compound & symmetry & system & functional & remark & result & measured \\
\hline
ZnSnO3 & C2/m & -2% uniaxial strain along [010] & rigid-ion Morse (force field) & - & strain energy 3.759 meV/atom; uniaxial stress σ (positive in tension) -5.008 GPa & - \\
rhombohedral ordered MgSn$_{0.5}$Si$_{0.5}$O$_3$ & #146 & [0001] axis strained uniaxially by +1.5% & LDA & - & CBM effective mass 0.37 m₀ & - \\
orthorhombic Fe$_3$Ni$_2$ & #69 & - & rSCAN & - & average DOS within approximately ±0.2 eV of the Fermi level 0.736 states/eV per atom; spin polarisation near the Fermi level -63.70 %; largest single-site spin moment (m$_{max}$) 2.756 μB & Fe0.6Ni0.4 (alloy, Fm-3m): ordered moment 2.44 μB (polycrystal, for Fe, 298 K, disordered, neutron scattering) \\
orthorhombic ordered Sn$_{0.25}$Ge$_{0.25}$Si$_{0.5}$O$_2$ & #44 & [010] axis strained by +1.5%, remaining dimensions unchanged & HSE06@PBE & - & calculated E$_g$ (direct) 4.533 eV & - \\
BSb & - & sheet & r²SCAN & - & E$_{vac}$ − E$_{CBM}$ 4.21 eV & - \\
tetragonal Y$_2$Se$_2$Te & #119 & P = 4 GPa & PET-MAD-S 1.6+D3(BJ) (machine-learned potential) & - & average volume per atom 31.2 Å³ per atom & - \\
MgCdZn2S4 & P3m1 & -1.5% biaxial strain in the (0001) plane & mBJ & - & calculated bandgap energy 3.13 eV & - \\
orthorhombic Hf$_2$CN & #47 & - & PBE & - & average DOS within approximately ±0.4 eV of the Fermi level 0.225 states/eV per atom; E − E(Pm ordering) -4.406 meV/atom & - \\
Ta2O5 & Pbam & - & PBEsol & without LO-TO splitting & maximum zone-center phonon frequency (no LO-TO splitting) 1011 cm^-1 & - \\
tetragonal Pb$_3$ZrTi$_2$O$_9$ & #99 & +2.25% (001) biaxial strain & PBE+U & - & directionally averaged hole effective mass (harmonic mean) 0.579 m₀ & - \\
wurtzite GeC & #186 & initial structure: wurtzite & GFN1-xTB (tight binding) & - & bulk elastic modulus 160 GPa & - \\
trigonal MgCdZnTe$_3$ & #156 & - & PBE & - & average volume per atom 33.4 Å³ per atom & - \\
Hg2SeTe & R-3m & - & PBEsol & - & average DOS within approximately ±0.2 eV of the Fermi level 0.601 states/eV per atom; ⟨v$_F$⟩ 6.263 10⁵ m/s & - \\
Ge3Si3N8 & Imm2 & +3% biaxial strain in the (001) plane & r²SCAN & - & calculated E$_g$ (direct) 2.443 eV & - \\
TiVCo2Si2 & Pmc21 & +1.2% uniaxial strain along [001] & PBE & - & average volume per atom 12.6 Å³ per atom & - \\
Ba2SrZr3O9 & Cmmm & - & PBE & - & E$_f$ -3.28 eV atom⁻¹ & - \\
cubic Ta$_3$Ni$_2$Si & #227 & P = 5 GPa & MACE-MPA-0 (machine-learned potential) & - & average volume per atom 14.2 Å³ per atom & - \\
tetragonal PbSnTe$_2$ & #123 & [100] axis strained uniaxially by +1.5% & vdW-DF & - & wavenumber of the lowest-lying optical phonon at the Brillouin zone centre (negative if imaginary) -58.76 cm^-1 & - \\
tetragonal SnZnSe$_2$ & #140 & - & PET-OMAD-S (machine-learned potential) & doubtful & bulk elastic modulus 64 GPa & - \\
orthorhombic In$_2$NAs & #31 & +2.4% (001) biaxial strain & PBE & doubtful & strain energy 8.869 meV/atom & - \\
PtNiGe3 & P3m1 & - & PBEsol & - & average DOS within approximately ±0.2 eV of the Fermi level 0.483 states/eV per atom; free-carrier plasma energy averaged over all directions 6.519 eV; basal-plane Drude plasma energy ħω_p 6.777 eV; ω$_p$ ∥ c 5.970 eV; orientationally averaged ρλ figure of merit 8.878 10⁻¹⁶ Ω m²; resistivity–mean free path product in the basal plane 8.249 10⁻¹⁶ Ω m² & - \\
tetragonal ordered Sn$_{0.1}$Si$_{0.4}$Ge$_{0.5}$ & #119 & - & SevenNet-0 (machine-learned potential) & - & E$_f$ 0.01 eV atom⁻¹ & - \\
Li7TaO6 & R3 & -0.75% uniaxial strain along [1-100] & PBE & - & calculated E$_g$ (direct) 4.687 eV & - \\
trigonal ordered Hg$_{0.5}$Zn$_{0.5}$S & #156 & +2% (11$\bar{2}$0) biaxial strain & HSE06@PBE & - & calculated bandgap energy 1.26 eV & - \\
rhombohedral Rb$_2$CdSe$_2$O$_6$ & #166 & - & r²SCAN & - & theoretical density 4.708 g/cm^3; mean NN distance 1.993 Å; unit-cell edge length a 5.770 Å; lattice parameter c 19.72 Å; average distance from the Rb site to its 9 nearest neighbors 3.069 Å & a = 5.75, c = 19.669 Å (298 K, diffraction) \\
GeSi2C2 & R3m & at 1.5 GPa & GFN1-xTB (tight binding) & doubtful: it relaxed to a cell whose proportions differ from the given one's by over 8% & average DOS within approximately ±0.2 eV of the Fermi level 0.247 states/eV per atom & - \\
baddeleyite-type NbNO & - & (001) biaxial strain, ε$_∥$ = +3%, ε$_⊥$ = 0 & PBE & - & calculated E$_g$ (direct) 1.670 eV & NbNO (P21/c): band gap 2.1 eV (film) \\
rutile TaO$_2$ & #136 & - & CHGNet 0.3.0 (machine-learned potential) & - & average volume per atom 12.0 Å³ per atom & TaO2 (I41/a): volume 11.31 Å³/atom (diffraction) \\
orthorhombic ordered Ta$_{0.5}$Nb$_{0.5}$As$_{0.5}$P$_{0.5}$ & #44 & - & optB86b-vdW & - & average volume per atom 16.7 Å³ per atom & - \\
ReNbTe4 & P3m1 & at 1.5 GPa & LDA & - & net spin moment 0.08 μB per atom & - \\
orthorhombic Pb$_2$FeNbO$_6$ & #25 & antiferromagnetic order between adjacent (010) planes & PBEsol & doubtful: the gap is so narrow that the bands may be crossed or inverted & calculated bandgap energy 0.05 eV & PbFe0.5Nb0.5O3 (perovskite, Cm): band gap 2.55 eV (powder, UV-Vis spectroscopy) \\
orthorhombic ordered LiCl$_{0.8}$Br$_{0.2}$ & #71 & (010) biaxial strain, ε$_∥$ = +2.4%, ε$_⊥$ = 0 & CHGNet 0.3.0+D3(BJ) (machine-learned potential) & - & strain energy 4.621 meV/atom; average in-plane normal stress (+ tensile, − compressive) 1.746 GPa & - \\